First-principles data

With r²SCAN, we obtain for Mg2Cd2Zn2Se3S3 (P1) a computed energy band gap of 2.24 eV.
Calculations on Bi2Mg4AsPO12 (Amm2, #38) with mTASK yield a direction-averaged hole mass m_h (harmonic mean) of 2.614 m0.
Calculations on Ta2NbWC2 (P3m1) with HISS yield a density of states N(E) averaged over approximately E_F ± 0.2 eV of 0.237 states/eV per atom.
With GGA-PBEsol, we obtain for InAg2 (Cmcm, #63) (-1.5% isotropic strain within the (001) plane) a density of states N(E) averaged over approximately E_F ± 0.2 eV of 0.288 states/eV per atom, a total energy per atom referenced to zero strain of 3.330 meV atom⁻¹ and a mean in-plane normal stress in the tension-positive convention of -1.969 GPa.
With r²SCAN, we obtain for Mo2TiSi2C5 (P3m1, #156) a formation energy per atom of 0.01 eV/atom.
With MACE-MPA-0 (machine-learned potential), we obtain for AlIrTiMg (F-43m, #216) (+2.4% biaxial strain parallel to (001), zero out-of-plane strain) a total energy per atom referenced to zero strain of 17.81 meV atom⁻¹ and a mean in-plane normal stress in the tension-positive convention of 7.305 GPa.
With r2SCAN+D3(BJ)-ATM, we obtain for bismuthinite (Bi2S3) (Pnma) (-0.75% biaxial strain in the (100) plane) a volume of 25.0 Å3/atom. Measurements on unstrained Bi2S3 (Pnma) find a volume of 25.35 Å³/atom (diffraction).
With LDA, we obtain for CoSr3O6 (C2/m, #12) (at the lattice parameters of Ba3CoO6) a magnetic moment per atom of 0.29 μB per atom.